Simulation summary

Within DFT (PBEsol), Al3Cu2 [Immm, No. 71] (uniaxially strained by +1.6% along [100]) is found to have a longest distance from Al to its first shell of neighbours of 2.824 Å and a mean transverse strain of -0.656 %.

Within PET-OMat-S (machine-learned potential), AgLiH2O2 [Pm] (at 16 GPa) is found to have a volume of 8.4 Å³/atom.

Within PET-MAD-S 1.6 (machine-learned potential), SiO2 [P1, No. 1] (-2.4% (001) biaxial strain) is found to have a volume of 16.5 Å³/atom. Experimentally, unstrained SiO2 (P1) has a volume of 14.74 Å³/atom (diffraction).

NbScN2Cl2 [P-6m2, No. 187] was studied in RPBE+SOC, where its density of states within about 0.2 eV of the Fermi level equals 0.723 states/eV per atom.

Within DFT (PBE), W4Ti [C2/m, No. 12] (uniaxially strained by -1.5% along [010]) is found to have a lattice constant a of 13.10 Å, a lattice constant b of 4.421 Å, a lattice constant c of 2.791 Å, a density of 16.26 g/cm³, a mean distance to the nearest neighbour of 2.712 Å and a shortest distance from Ti to its first shell of neighbours of 2.736 Å.

Within DFT (PBEsol), GeSiO4 [P21/c] is found to have a mean electron effective mass of 0.28 m_e.

Within DFT (LDA), tau-boride Co21Ta2B6 is found to have a computed band gap of 0.00 eV.

Within DFT (PBE), Ag3La3Si2Ge [P-6, No. 174] (+1% (0001) biaxial strain) (remark: doubtful) is found to have a density of states within about 0.2 eV of the Fermi level of 0.157 states/eV per atom.

Within DFT (PBEsol), K2Ni3SbO8 [R-3m] is found to have a computed band gap of 0.00 eV.

Within PET-MAD-S 1.6 (machine-learned potential), LaAg4Ba [F-43m, No. 216] is found to have a bulk modulus of 50 GPa.

Within DFT (PBE), Cd5ZnP2BiAs [Amm2, No. 38] (+1.5% (001) biaxial strain) is found to have a density of states within about 0.2 eV of the Fermi level of 0.104 states/eV per atom.

Within DFT (PBEsol), SnGeSi [C2/m, No. 12] (-0.5% (001) biaxial strain) is found to have a density of states within about 0.2 eV of the Fermi level of 0.094 states/eV per atom, an energy relative to the unstrained cell of 0.558 meV/atom and a mean in-plane stress, positive in tension of -0.590 GPa.

Zn4CdS3Se2 [R3m, No. 160] was studied in DFT (r2SCAN), where its volume equals 22.0 Å³/atom.

ordered Hf0.2Zr0.8N [R-3m, No. 166] (+3% strain along [0001], no Poisson relaxation) was studied in DFT (PBE), where its density of states within about 0.2 eV of the Fermi level equals 0.352 states/eV per atom and its uniaxial stress, positive in tension equals 11.60 GPa.

HfSiO4 [P4/mmm, No. 123] (with the lattice vectors of HfVO4) was studied in DFT (r2SCAN), where its mean distance to the nearest neighbour equals 2.090 Å and its mean distance from the Si site to its 8 nearest neighbours equals 2.076 Å.

YAlO3 [Imma] was studied in DFT (PBE), where its mean electron effective mass equals 0.80 m_e.

SnSrS3 [Pnma, No. 62] (+4.5% strain along [100], no Poisson relaxation) was studied in DFT (PBEsol), where its computed band gap equals 0.85 eV.

Co2NbTiSi2 [P21/m, No. 11] was studied in DFT (PBE), where its volume equals 13.2 Å³/atom.

V3Zr2Ba2O12 [R-3, No. 148] was studied in vdW-DF-cx (remark: doubtful: it includes the strain energy of another functional's geometry), where its formation energy equals -3.13 eV/atom.

BiTlO3 [Pm-3m, No. 221] was studied in DFT (PBEsol), where its density equals 10.02 g/cm³, its mean distance to the nearest neighbour equals 2.298 Å, its lattice constant a equals 4.245 Å and its mean distance from the Tl site to its 12 nearest neighbours equals 3.002 Å.

ordered Cu2Sb0.5As0.5 [P4mm, No. 99] (uniaxially strained by -1% along [100]) was studied in DFT (PBEsol), where its lattice constant c equals 5.966 Å, its density equals 8.452 g/cm³, its mean distance to the nearest neighbour equals 2.507 Å, its shortest distance from As to its first shell of neighbours equals 2.528 Å, its longest distance from As to its first shell of neighbours equals 2.727 Å and its mean transverse strain equals 0.309 %.

ordered Ge0.625Si0.375 [P3m1, No. 156] (uniaxially strained by -0.8% along [1-100]) was studied in DFT (PBEsol), where its mean transverse strain equals 0.161 %.

Within PET-OMat-S (machine-learned potential), C11b NbSi2 [I4/mmm, No. 139] ((001)-plane biaxial strain: +1%, cell clamped out of plane) is found to have an energy relative to the unstrained cell of 3.391 meV/atom and a mean in-plane stress, positive in tension of 3.573 GPa.

Within DFT (PBE), NbTa2N3 [Pmc21, No. 26] is found to have a formation energy of -1.18 eV/atom.

VBiPb2O6 [P4/mmm, No. 123] was studied in DFT (r2SCAN) (remark: not the ground state), where its density of states at the Fermi level equals 0.056 states/eV per atom, its spin polarisation near the Fermi level equals 19.58 % and its largest spin moment on one atom equals 0.776 μB.

Within DFT (LDA), Ni2Pt2CoSi4 [P3m1, No. 156] (+1% strain along [0001], no Poisson relaxation) is found to have a density of states within about 0.2 eV of the Fermi level of 0.481 states/eV per atom, an energy relative to the unstrained cell of 0.912 meV/atom and a uniaxial stress, positive in tension of 2.155 GPa.

GaScO3 [R32, No. 155] (with the lattice vectors of InGaO3) was studied in GW (G0W0 from PBE), where its computed band gap equals 4.66 eV.

Within DFT (r2SCAN), WReO6 [P4/mmm] (started as P4/mmm) is found to have a density of states within about 0.4 eV of the Fermi level of 0.165 states/eV per atom.

Within revPBE, TiZr2HfO8 [Pmm2, No. 25] (remark: doubtful: it includes the strain energy of another functional's geometry) is found to have a formation energy of -3.07 eV/atom.

Bi2O2S [I4/mmm, No. 139] (with the lattice vectors of Bi2O2Se) was studied in DFT (PBE), where its elastic constant C11 equals 135.6 GPa, its elastic constant C12 equals 52.53 GPa, its elastic constant C13 equals 25.13 GPa, its elastic constant C33 equals 106.6 GPa and its elastic constant C44 equals -22.35 GPa.

Within PET-OMat-S (machine-learned potential), Bi [P4/nmm, No. 129] (pressurized to 3 GPa) is found to have a volume of 32.9 Å³/atom. Experimentally, Bi (R-3m) at ambient pressure has a volume of 34.99 Å³/atom (4 K, diffraction).

Within DFT (PBEsol), NiO [R-3m, No. 166] is found to have a largest spin moment on one atom of 1.264 μB. In experiments on NiO (R-3m), the ordered moment is 2 μB (rhombohedral, for Ni, neutron diffraction).